Na2Pd(NO3)4 (P21/c): theory against experiment

Volume: calculated: DFT (r2SCAN) 13.04 Å³/atom | measured: 13.06 Å³/atom (diffraction)